At the DFT-PBEsol level, SnGe₂C₃ (space group Cc, monoclinic) (P1 order) shows a ΔH_f of 0.53 eV atom⁻¹.
At the DFT-PBE level, InGa₅N₂As₄ (space group Pm, monoclinic) shows a ΔH_f of -0.11 eV atom⁻¹.
According to WC, BAlAsSb (space group R3m, rhombohedral) has a ΔH_f of 0.35 eV atom⁻¹.
According to DFT-r2SCAN, YSc₂N₃ (space group P3̄m1, trigonal) has a ΔH_f of -2.10 eV atom⁻¹.
According to DFT-PBE, TaV₃O₈ (space group Cmmm, orthorhombic) (remark: doubtful) has a ΔH_f of -2.51 eV atom⁻¹.
At the r2SCAN+rVV10 level, In2SeS (space group R3m) (remark: doubtful: it includes the strain energy of another functional's geometry) shows a ΔH_f of -0.69 eV atom⁻¹.
At the DFT-PBE level, Sr2NbSnO6 (space group P4/mmm) shows a ΔH_f of -2.40 eV atom⁻¹.
According to DFT-PBE, In₅GaBi₆ (space group P4̄m2, tetragonal) (remark: doubtful: it includes the strain energy of another functional's geometry) has a ΔH_f of 0.02 eV atom⁻¹.
At the DFT-PBEsol level, KAlF₄ (potassium tetrafluoroaluminate) (space group I4̄m2, tetragonal) shows a ΔH_f of -3.21 eV atom⁻¹.
At the DFT-r2SCAN level, MoAu₇ (space group Im3̄m, cubic) shows a ΔH_f of 0.24 eV atom⁻¹.
According to AM05, Mn₅Pt₃Ni₂ (space group P4/mmm, tetragonal) (remark: doubtful: it includes the strain energy of another functional's geometry) has a ΔH_f of -0.09 eV atom⁻¹.
According to vdW-DF-cx, Cu₂GaScO₄ (space group P3̄m1, trigonal) has a ΔH_f of -1.97 eV atom⁻¹.
At the DFT-PBEsol level, WV₃O₈ (space group Cmmm, orthorhombic) shows a ΔH_f of -2.36 eV atom⁻¹.
According to MACE-MPA-0 (machine-learned potential), KLaTi2O6 (space group I-42m) has a ΔH_f of -3.16 eV atom⁻¹.
At the MACE-MPA-0 (machine-learned potential) level, CoPd (space group Pm3̄m, cubic) shows a ΔH_f of 0.18 eV atom⁻¹.
As measured, TeO2 (P41212) has a formation enthalpy of -322.7 kJ/mol. According to SevenNet-0 (machine-learned potential), rutile tellurium dioxide has a ΔH_f of -0.87 eV atom⁻¹.
According to SCAN, CdSnO₂ (space group P4/nmm, tetragonal) (remark: doubtful: it includes the strain energy of another functional's geometry) has a ΔH_f of -1.14 eV atom⁻¹.
At the DFT-r2SCAN level, HfSiC₂ (space group P3m1, trigonal) (remark: doubtful: it includes the strain energy of another functional's geometry) shows a ΔH_f of -0.22 eV atom⁻¹.
In experiments on TaN (phase not stated), the formation enthalpy is -58.2 kcal/mol (298 K). According to r2SCAN+rVV10, zinc-blende tantalum nitride has a ΔH_f of -0.89 eV atom⁻¹.
At the DFT (LDA) level, V₂TaNbO₈ (space group Pm, monoclinic) (spins ferromagnetic) shows a ΔH_f of -2.92 eV atom⁻¹.
According to SCAN, WAs (space group P6₃mc, hexagonal) (remark: doubtful: it includes the strain energy of another functional's geometry) has a ΔH_f of 0.52 eV atom⁻¹.
According to PBE+D3, Ga₂Al₃AsSb₄ (space group Imm2, orthorhombic) has a ΔH_f of -0.21 eV atom⁻¹.
According to PET-MAD-S 1.6 (machine-learned potential), In₅GaP₅Sb (space group P3m1, trigonal) has a ΔH_f of -0.31 eV atom⁻¹.
At the PET-MAD-S 1.6 (machine-learned potential) level, Ga₂S₂Te (space group I4/mmm, tetragonal) shows a ΔH_f of -0.08 eV atom⁻¹.
At the DFT-PBE level, Tb₃Co₂Ge₃ (space group Cmcm, orthorhombic) shows a ΔH_f of -0.71 eV atom⁻¹.
According to r2SCAN+rVV10, Cr3Mn3Zn2C2 (space group P4mm) (remark: doubtful) has a ΔH_f of -0.04 eV atom⁻¹.
At the DFT-PBEsol level, ordered Ge₀.₇₅Sn₀.₂₅ (space group P2₁/m, monoclinic) shows a ΔH_f of 0.08 eV atom⁻¹.
According to DFT-r2SCAN, Na2IrO3 (space group C2/m) has a ΔH_f of -1.40 eV atom⁻¹.
According to PET-OMat-S (machine-learned potential), luzonite-type In₀.₇₅Ga₀.₂₅As (space group P4̄3m, cubic) has a ΔH_f of -0.25 eV atom⁻¹.
At the DFT-PBEsol level, Cs₂Zn₃N₂Te (space group P6/mmm, hexagonal) (remark: doubtful: it includes the strain energy of another functional's geometry) shows a ΔH_f of -0.16 eV atom⁻¹.
According to SevenNet-0 (machine-learned potential), RhCoAl₂ (space group P4/mmm, tetragonal) has a ΔH_f of -0.86 eV atom⁻¹.
According to SCAN, CaBe2Ge2-type SrPt₂As₂ (remark: doubtful: it includes the strain energy of another functional's geometry) has a ΔH_f of -0.92 eV atom⁻¹.